Compound  Symmetry  System  Theory  Remark  Result  lab value
SbB₂NAs₂  Imm2  at 2 GPa  rev-vdW-DF2  -  atomic volume 15 Å3/atom  -
Cr₃Hf₄C₂N₅  R3m  -  LDA  -  mean density of states in a window of roughly ±0.4 eV centred on EF 0.464 states/eV per atom; spin polarization P close to the Fermi level 32.23 %; maximum local spin moment 2.211 μB  -
TiPtSn  P63/mmc  on the lattice of TiPtAl  LAK  -  mean density of states in a window of roughly ±0.2 eV centred on EF 0.659 states/eV per atom  -
BeCN₂  I4̄2d  -  BEEF-vdW  -  elastic stiffness constant C33 395.6 GPa; elastic stiffness constant C44 44.44 GPa; Poisson's ratio (Voigt–Reuss–Hill average) 0.285; aggregate compressional wave velocity VP 9.015 km/s; aggregate shear-wave velocity VS 4.940 km/s; Debye temperature derived from elastic moduli 768.2 K  -
RbSeO₂F  P2₁/m  -  r2SCAN  doubtful  electron effective mass 1.16 m_e  -
AlPd3  Pm-3m  -  HSE06  -  enthalpy of formation -0.8 eV per atom  -
Hf₄O  Pm3̄m  -  PBEsol  -  bulk modulus K 153 GPa  -
Ti3NbCoAl5  P4mm  -  PET-OMat-S (machine-learned potential)  -  bulk modulus K 123 GPa  -
AlAg₆Ti  Pmm2  -  PET-OMat-S (machine-learned potential)  -  bulk modulus K 97 GPa  -
Mn₂B  I4/mcm  at 8 GPa  r2SCAN  -  volumetric strain -2.188 %  -
Zn2PtO4  Imma  Imma order with 46% unlike pairs  RPA@r2SCAN  -  ΔE relative to the Cmmm configuration 239.2 meV/atom  -
Sn₃AuBa  I4mm  -1% biaxial strain in the (001) plane  revTPSS  -  mean density of states in a window of roughly ±0.2 eV centred on EF 0.256 states/eV per atom  -
Ta₆ON₅  I4/mmm  -  optB86b-vdW  doubtful: it includes the strain energy of another functional's geometry  enthalpy of formation -1.1 eV per atom  -
Ni₄CoFe₅  Cmmm  -  PBEsol  -  atomic volume 11 Å3/atom  -
TiMgBr₆  R3̄  -  SevenNet-l3i5 (machine-learned potential)  -  lowest optical phonon frequency at Γ (imaginary shown as negative) 51.90 cm⁻¹  -
Pb₂CSn  Ama2  +0.5% biaxial strain in the (001) plane  HSE06  -  mean density of states in a window of roughly ±0.2 eV centred on EF 0.273 states/eV per atom  -
fcc Ag  -  +0.75% biaxial strain in the (110) plane  SCC-DFTB (tight binding)  -  mean density of states in a window of roughly ±0.2 eV centred on EF 0.339 states/eV per atom; average band velocity magnitude at EF 11.66 10⁵ m/s; strain energy 0.652 meV/atom; mean in-plane stress σ∥ (positive = tensile) 0.811 GPa  -
In2AlBN4  P-6m2  -  PBEsol  -  atomic volume 12 Å3/atom  -
IrBaO₃  P6₃/mmc  -  OFR2  -  atomic volume 14 Å3/atom  IrBaO3 (Pm-3m): volume = 13.79 Å³/atom (diffraction)
Zn₈La₂SrBa₅  I4/mmm  -  PET-MAD-S 1.6 (machine-learned potential)  without LO-TO splitting  highest-frequency Γ mode without LO–TO splitting 117 cm⁻¹  -
Mg₂Cd₃STe₄  Cm  -  PBEsol  -  Debye temperature derived from elastic moduli 176.7 K  -
Pd₄AuSb  R3̄m  -  PET-MAD-S 1.6 (machine-learned potential)  -  elastic stiffness constant C11 152.3 GPa; elastic stiffness constant C12 124.2 GPa; elastic stiffness constant C13 113.9 GPa; elastic stiffness constant C33 141.6 GPa; elastic stiffness constant C44 -5.60 GPa  -
Ni₃Pd₃FeMn  C2/m  -  TASK  -  calculated band-gap energy 0.0 eV  -
Co₃B₂  Imma  on the lattice of Ir3B2  r2SCAN  -  mean density of states in a window of roughly ±0.2 eV centred on EF 0.561 states/eV per atom; spin polarization P close to the Fermi level -41.82 %; maximum local spin moment 1.224 μB  -